Calculated properties

| Crystal | Space group | System | expt. | Functional | Remark | Result |
|---|---|---|---|---|---|---|
| MnFe6Co | P4/mmm | - | - | MEAM (force field) | - | mean atomic volume 11.7 Å³/atom |
| Ti2SiN | R-3m | - | - | TPSS | doubtful: it includes the strain energy of another functional's geometry | E_f -1.18 eV atom⁻¹ |
| Pb3Ge7C2 | Cm | on the lattice of Sn3Ge7C2 | - | r²SCAN | - | calculated bandgap 0.00 eV |
| Mn3PtNi8 | P4/mmm | ε_biax = +2.4% in the (001) plane | - | PET-OMat-S (machine-learned potential) | - | mean atomic volume 11.9 Å³/atom |
| L12 Pd3Fe | Pm-3m | - | a = 3.854 Å (ordered AuCu3 type, 296 K, X-ray powder diffraction) | GGA-PBEsol | - | calculated density 11.13 g/cm³; average nearest-neighbor distance ⟨d_NN⟩ 2.705 angstrom; unit-cell edge length a 3.825 angstrom; ⟨d_NN⟩ (Pd site, 12-fold coordination) 2.705 angstrom |
| CdMg2CoO4 | Pm | - | - | PET-OMat-S (machine-learned potential) | without LO-TO splitting | top zone-centre optical mode 568 cm^-1 |
| FeCo2NiB4 | Pm | -4.5% biaxial strain in the (100) plane | - | GGA-PBE | - | DOS within ~0.2 eV of E_F 0.275 states/eV per atom; degree of spin polarisation around E_F -21.57 %; maximum spin magnetic moment on a single atom 0.266 μ_B; ⟨σ_∥⟩ (tension positive) -23.88 GPa |
| SrPbTi2O6 | P4/mmm | at a pressure of 12 GPa | - | r²SCAN | - | mean atomic volume 11.4 Å³/atom |
| β-InSe | P63/mmc | - | InSe (γ, R3m): hole mass = 0.17 m_e (along c, photoluminescence) | DFT-LDA | doubtful: the gap is so narrow that the bands may be inverted | hole effective mass (harmonic mean over directions) 0.067 m_e |
| NiAs-type NiBi | P6_3/mmc | - | - | DFT-LDA | - | mean atomic volume 18.3 Å³/atom |
| TiV2NbO8 | Immm | +2.25% shear strain between [100] and [001] | - | RPBE | - | DOS within ~0.4 eV of E_F 0.444 states/eV per atom; degree of spin polarisation around E_F 92.17 %; maximum spin magnetic moment on a single atom 1.315 μ_B |
| C15 MgCu2 | - | ε_biax = -2.25% in the (111) plane | - | GGA-PBEsol | - | DOS within ~0.2 eV of E_F 0.401 states/eV per atom; ΔE vs. the undeformed cell 9.741 meV atom⁻¹; ⟨σ_∥⟩ (tension positive) -5.114 GPa |